First-principles data

Crystal & Symmetry & Case & Theory & Remark & Result & experiment \\
\hline
monoclinic CuHgGaTe3 & Cm, No. 8 & - & DFT (r2SCAN) & without LO-TO splitting & highest zone-center phonon frequency 210 cm⁻¹ & - \\
tetragonal ScAl2N3 & I-4m2, No. 119 & -1% strain applied along the [001] axis & DFT (r2SCAN) & - & mean transverse strain 0.381 % & - \\
ZrAg5 & P4/mmm & - & DFT (r2SCAN) & - & volume 18.1 Å³ per atom & - \\
Cs2NaAsBr2Cl4 & I4/mmm & - & DFT-LDA & - & formation energy -1.62 eV per atom & - \\
CaMgRh2Ge2 & P-3m1 & - & BEEF-vdW & - & volume 18.8 Å³ per atom & - \\
tetragonal GdSnAl3 & I4mm, No. 107 & lattice parameters set to GdGaAl3 values & SevenNet-l3i5 (machine-learned potential) & without LO-TO splitting & highest zone-center phonon frequency 406 cm⁻¹ & - \\
cubic Na3SeO4H & P-43m, No. 215 & - & MACE-MPA-0 (machine-learned potential) & - & shear modulus (Hill average) 8.79 GPa; Young's modulus (Hill average) 24.35 GPa; elastic constant C11 41.18 GPa; elastic constant C12 32.69 GPa; elastic constant C44 14.23 GPa; Poisson's ratio (Hill average) 0.386 & - \\
monoclinic TiSe2I2 & C2/m, No. 12 & - & r²SCAN+D3(BJ)-ATM & doubtful & hole mass (harmonic mean over directions) 1.913 m_e & - \\
ZrNbS3Te & P3m1 & - & r²SCAN+rVV10+SOC & - & density of states within about 0.2 eV of the Fermi level 0.546 states/eV per atom & - \\
tetragonal CaAuPdGe2 & I-4m2, No. 119 & - & DFT (PBEsol) & - & bulk modulus 93 GPa & - \\
Hf4Au4InGa3 & P-43m & at 1 GPa & hybrid DFT (HSE06) & - & lattice constant a 6.271 Å; density 12.30 g/cm³; mean distance to the nearest neighbour 2.701 Å; shortest distance from Ga to its first shell of neighbours 2.701 Å; longest distance from Ga to its first shell of neighbours 2.701 Å; change in volume -0.745 % & - \\
low-pressure magnesium boronitride & - & (0001) plane strained biaxially by -1.5% & DFT (PBEsol) & - & volume 12.1 Å³ per atom & unstrained Mg3BN3 (P63/mmc): volume 12.46 Å³/atom (diffraction) \\
Cs2Rb2KNa3S4 & Fmm2 & - & DFT (r2SCAN) & - & static dielectric constant 8.9 & - \\
tetragonal CsMg4PAs2 & P4/mmm, No. 123 & at p = 4.5 GPa & r²SCAN+D3(BJ) & - & volume 23.0 Å³ per atom & - \\
orthorhombic CsRbS2 & Imm2, No. 44 & - & DFT (PBEsol) & - & volume 38.6 Å³ per atom & - \\
tetragonal CaAgPO4 & I-4, No. 82 & - & RPA@r²SCAN & doubtful: it includes the strain energy of another functional's geometry & formation energy -2.30 eV per atom & - \\